{"compound": "Sb2Te3", "space_group": "R-3m", "system": "-1.5% biaxial strain parallel to (0001)", "experiment": "unstrained Sb2Te3 (R-3m): volume 31.97 Å³/atom (302 K, diffraction)", "method": "CHGNet 0.3.0+D3(BJ) (machine-learned potential)", "volume [Å³ per atom]": 31.4}
{"compound": "Ti", "space_group": "Im-3m", "experiment": "volume 17.68 Å³/atom (298 K, diffraction)", "method": "DFT (r2SCAN)", "volume [Å³ per atom]": 17.2}
{"compound": "NiCdO2", "space_group": "R-3m", "system": "+2.4% biaxial strain parallel to (0001)", "method": "DFT-PBE", "volume [Å³ per atom]": 11.6}
{"compound": "GeSi6C7", "space_group": "R3m", "system": "+1% [11-20] uniaxial strain", "method": "DFT-PBE", "volume [Å³ per atom]": 10.8}
{"compound": "MgZnO2", "space_group": "C2/m", "system": "at 5 GPa", "method": "rigid-ion Morse (force field)", "volume [Å³ per atom]": 9.0}
{"compound": "VNb2Ta3N6", "space_group": "P-6", "system": "-1% [0001] uniaxial strain", "method": "PET-OMAD-S (machine-learned potential)", "volume [Å³ per atom]": 10.9}
{"compound": "ordered CdSe0.2Te0.8", "space_group": "I4/mmm", "system": "under 1 GPa", "method": "CHGNet 0.3.0 (machine-learned potential)", "remark": "doubtful: it relaxed to a cell whose proportions differ from the given one's by over 8%", "volume [Å³ per atom]": 29.0}
{"compound": "ordered CdS0.5Se0.5", "space_group": "P-4m2", "system": "+4.5% biaxial strain parallel to (001)", "method": "Stillinger-Weber (force field)", "volume [Å³ per atom]": 27.6}